{"compound": "ordered Hf0.5Zr0.5O2", "space_group": "P-4m2, no. 115", "method": "LDA", "theoretical smallest direct gap [eV]": 4.218}
{"compound": "O6PbSrTi2", "space_group": "Fm-3m, no. 225", "method": "PBE+U", "atomic volume [Å^3/atom]": 12}
{"compound": "Al2BaO8Si2", "space_group": "P-3, no. 147", "method": "PBEsol", "heat of formation [eV/atom]": -3.1, "measured": "Al2BaO8Si2 (phase not stated): formation enthalpy = -4222.1 kJ/mol, or -3.3661 eV/atom (298 K)"}
{"compound": "ordered Ge0.75Si0.25", "space_group": "P-4m2, no. 115", "system": "(100) plane strained biaxially by -2%", "method": "GFN1-xTB (tight binding)", "strain energy Es [meV/atom]": 8.203, "direction-averaged in-plane stress σip (positive for tension) [GPa]": -2.689}
{"compound": "Fe3Co", "space_group": "Cmmm", "system": "+0.8% uniaxial strain along [100]", "method": "MACE-MPA-0 (machine-learned potential)", "atomic volume [Å^3/atom]": 12}
{"compound": "AlCu2GaO4", "space_group": "P-3m1, no. 164", "method": "PBEsol", "heat of formation [eV/atom]": -1.7}
{"compound": "Ge2Hf2IP", "space_group": "P4mm, no. 99", "method": "PBE", "bulk modulus B0 [GPa]": 57}
{"compound": "Ge3Pb3C2", "space_group": "R3m", "method": "PET-OMat-S (machine-learned potential)", "atomic volume [Å^3/atom]": 22}
{"compound": "C5GeSi4Sn2", "space_group": "Pm, no. 6", "system": "-1.2% axial strain in the [100] direction", "method": "LDA", "DOS within ~0.4 eV of EF [states/eV per atom]": 0.097}
{"compound": "NiSbSc", "space_group": "F-43m, no. 216", "system": "in the ScPtSb lattice", "method": "PBEsol", "magnetization M [μB per atom]": 0.0}
{"compound": "O6SnSr2Ti", "space_group": "P4/mmm, no. 123", "system": "pressure: 6 GPa", "method": "rSCAN", "theoretical band gap Eg [eV]": 3.4}
{"compound": "Y2GeSiO7", "space_group": "Cm", "method": "WC", "mh* (harmonic average over directions) [m_e]": 2.866}
{"compound": "ordered Ga0.25Al0.75N", "space_group": "Pm, no. 6", "system": "Pm atomic arrangement with 33% mixed pairs", "method": "LDA", "theoretical band gap Eg [eV]": 3.3, "measured": "Ga0.25Al0.75N (alloy, P63mc): band gap = 5.2 eV (film, doped, 295 K, photoluminescence)"}
{"compound": "HfO6Pb2Ti", "space_group": "P4mm, no. 99", "method": "PBEsol", "ρ [g/cm³]": 9.169, "average distance from each atom to its closest neighbor [angstrom]": 2.042, "cell parameter a [angstrom]": 5.633, "cell parameter along the c axis [angstrom]": 4.206, "shortest distance between lead and a neighbouring atom [angstrom]": 2.530}
{"compound": "ordered RbI0.5Br0.5", "space_group": "P4/mmm, no. 123", "system": "in the Cs2IBr lattice", "method": "HSE06", "theoretical band gap Eg [eV]": 4.0}
{"compound": "ordered TiSi0.75Ge0.25", "space_group": "Cmmm, no. 65", "system": "sheared by +3.6% between the [010] and [001] axes", "method": "LDA", "DOS within ~0.2 eV of EF [states/eV per atom]": 0.550, "strain energy Es [meV/atom]": -0.461, "shear stress τ [GPa]": -0.140}
{"compound": "xenotime O4PY", "method": "SevenNet-l3i5 (machine-learned potential)", "heat of formation [eV/atom]": -3.0}
{"compound": "Ag5NiSn2", "space_group": "Pmm2, no. 25", "system": "+1% axial strain in the [100] direction", "method": "PET-OMat-S (machine-learned potential)", "strain energy Es [meV/atom]": 0.355, "longitudinal stress in uniaxial tension (+) or compression (−) [GPa]": 0.618}
{"compound": "BaSrTiSnO6", "space_group": "Pmm2", "method": "HSE06", "theoretical band gap Eg [eV]": 4.7}
{"compound": "GeN4Si2", "space_group": "Cc, no. 9", "system": "under uniaxial strain of -2.4% in the [010] direction, other dimensions fixed", "method": "PBE", "average distance from each atom to its closest neighbor [angstrom]": 1.750, "min. Si–1NN distance [angstrom]": 1.720, "longest Si bond length in the first coordination shell [angstrom]": 1.779}
{"compound": "CSi", "space_group": "Amm2, no. 38", "system": "(001) plane strained biaxially by +1%", "method": "HSE06@PBE", "theoretical band gap Eg [eV]": 1.1, "measured": "unstrained CSi (8-layer polytype, P63mc): band gap = 2.8 eV (optical)"}
{"compound": "InS", "system": "2D sheet, uniaxial ΔL/L0 = +0.8% along the in-plane direction orthogonal to a shortest lattice vector", "method": "r²SCAN", "EA [eV]": 4.4}
{"compound": "8H-ZnS", "space_group": "P63mc", "system": "+2.4% biaxial strain in the (0001) plane, other dimensions held", "method": "HSE06@PBE", "theoretical band gap Eg [eV]": 3.0, "measured": "unstrained ZnS (8H, P63mc): band gap = 3.83 eV"}
{"compound": "CoPtCu", "space_group": "P3m1", "system": "-1.6% biaxial strain in the (0001) plane", "method": "PBEsol", "out-of-plane strain normal to (0001) [%]": 1.232}